First-principles data

Formula & Symmetry & System & Theory & Calculated band gap [eV] & observed \\
\hline
Ti2Co4CuRh & P4/mmm & 1 + 1 superlattice & PBEsol+DMFT & 0.0 & - \\
β-HgS & #216 & - & PBEsol & 0.0 & HgS (F-43m): optical gap = 0.54 eV (film, absorption edge from transmission and reflection) \\
PtSnO & #29 & - & r2SCAN & 0.9 & - \\
VRuCoPt & Pmmm & - & LDA & 0.0 & - \\
LaCuAuGaGe & Imm2 & 1 + 1 superlattice & WC & 0.0 & - \\
NaCuZrS3 & #63 & - & PBEsol & 0.5 & band gap = 1.4 eV (powder, diffuse reflectance) \\
chalcopyrite CuGaTe2 & - & - & HSE06 & 1.3 & band gap = 1.2 eV \\
CaMg2S3 & #164 & - & DD-RSH-CAM & 4.4 & - \\
TaNbPt2Se6Te2 & #156 & superlattice with a 2 + 2 repeat & HISS & 0.0 & - \\
Ba2Cu2BiAs & P-3m1 & 2 + 2 superlattice & HSE06 & 0.0 & - \\
HfZr2Pt3 & #71 & - & PBEsol & 0.0 & - \\
Li2ReS3 & #167 & - & OFR2 & 0.0 & - \\
ZnInAsS & #160 & - & HSE03 & 0.7 & - \\
Ag2ZnGeTe4 & #82 & - & B3LYP & 1.1 & - \\
TiCd & #129 & - & HSE06 & 0.0 & - \\
CoSi2 & I4/mcm & - & HSE06 & 0.0 & - \\